Calculated properties

Formula & Symmetry & Method & Result & measured \\
\hline
ZnRuSrH$_{6}$ & No. 216 & DFT-r2SCAN & volume 10 Å³/atom & - \\
β-K2SO4-type Cs2SeO4 & Pnma & DFT-r2SCAN & volume 22 Å³/atom & volume 21.58 Å³/atom (diffraction) \\
Sn$_{5}$Sc$_{6}$ & No. 72 & DFT-r2SCAN & formation energy -0.7 eV/atom & - \\
CrRbI$_{3}$ & No. 15 & r2SCAN+rVV10 & mean electron effective mass 2.89 m_e & - \\
ordered K$_{2}$Se$_{0.5}$S$_{0.5}$ & No. 166 & DFT-r2SCAN & computed Kane energy of the transition across the least direct gap 0.80 eV & - \\
LiSbPoO$_{6}$ & No. 149 & vdW-DF-cx & volume 13 Å³/atom & - \\
BaSb$_{2}$Po$_{5}$ & No. 123 & DFT-r2SCAN & lowest optical vibration at Γ -146 cm⁻¹; highest vibration at Γ, without the longitudinal shift 141 cm⁻¹ & - \\
ZnY$_{2}$O$_{4}$ & No. 139 & DFT-r2SCAN & density 5.80 g/cm³; cohesive energy 6.09 eV/atom & - \\